[r²SCAN] NaBiSe2 [P4_12_12, tetragonal]: volume = 27.3 Å³ per atom
[HSE06] Ba3HfTi2O9 [P-3m1, trigonal]: calculated least direct gap = 3.80 eV, calculated band gap with spin-orbit coupling = 3.65 eV
[r2SCAN+U] Mn2O3 [R-3, rhombohedral]: shear modulus = 72 GPa, Young's modulus = 190 GPa
[r2SCAN+rVV10] Cd2Pa2O7 [Fd-3m]: energy of formation = -2.77 eV per atom
[r²SCAN] In2Hf3N4 [P-3m1, trigonal]: density = 9.10 g/cm³, energy above competing phases = 166 meV/atom, cohesive energy = 6.07 eV/atom, states at Fermi level = 0.28 per eV per atom
[r²SCAN] RbNdO2 [R-3m, rhombohedral]: volume = 18.9 Å³ per atom [measured: volume 18.70 Å³/atom (diffraction)]
[r²SCAN] MgMnW3N5 [R3m, rhombohedral]: calculated band gap = 0.00 eV
[r²SCAN] Hg3InAsSF4 [P3m1, trigonal]: shear modulus = 11 GPa, Young's modulus = 30 GPa